| crystal | space group | method | remark | E_f [eV atom⁻¹] | experimental value |
|---|---|---|---|---|---|
| ZrTi2CuN | P4/mmm | r²SCAN | - | -0.9 | - |
| LiNaMoS4 | I-4 | DFT-LDA | doubtful: it includes the strain energy of another functional's geometry | -0.8 | - |
| BaSrAuSb | F-43m | MACE-MPA-0 (machine-learned potential) | - | -0.9 | - |
| NaCaLaF6 | P3 | WC | - | -3.8 | - |
| RbICl2 | R-3m | rMS-RPBEl | - | -1.1 | RbICl2 (Pnma): formation enthalpy = -491.3 kJ/mol (powder, reaction calorimetry with aqueous silver nitrate) |
| Hf2Sn | I4/mmm | MACE-MPA-0 (machine-learned potential) | - | -0.3 | - |
| PbSnSTe | P21/m | GGA-PBEsol | - | -0.4 | - |
| ZrFe4Au | F-43m | GGA-PBEsol | - | -0.2 | - |
| LaScZn4 | P6/mmm | SevenNet-0 (machine-learned potential) | - | -0.4 | - |
| MgSnSe2 | P3m1 | GGA-PBEsol | - | -0.8 | - |
| Sc4HfNbCo6 | I4/mmm | r²SCAN+rVV10 | doubtful: it includes the strain energy of another functional's geometry | -0.3 | - |
| chalcopyrite AgInSe2 | I-42d | r²SCAN | - | -0.5 | formation enthalpy = -241.8 kJ/mol |
| TaAl2 | Cmmm | RPA@r²SCAN | - | -0.3 | - |
| CrCoGe | P63/mmc | GGA-PBEsol | - | -0.1 | - |
| PbSi7C2Ge6 | Imm2 | r²SCAN | - | 0.4 | - |
| Y4ScInN6 | Pm | r²SCAN | - | -1.6 | - |
| CoNi3Al8 | Pm-3m | PET-OMat-S (machine-learned potential) | - | -0.4 | - |
| RhAsSe | P213 | GGA-PBEsol | - | -0.6 | - |
| Hf3InN | Pmmm | GGA-PBEsol | - | -0.9 | - |
| Ta2WTiC4 | Cmmm | OFR2 | doubtful: it includes the strain energy of another functional's geometry | -0.6 | - |
| Ru2NiAl3 | P4/mmm | r²SCAN | - | -0.7 | - |
| Ag6In | C2/m | HSE | - | 0.0 | - |
| LaAgSeS | P3m1 | SevenNet-0 (machine-learned potential) | - | -1.3 | - |
| ZrNb2AlC2 | P63/mmc | MS2 | doubtful: it includes the strain energy of another functional's geometry | -0.7 | - |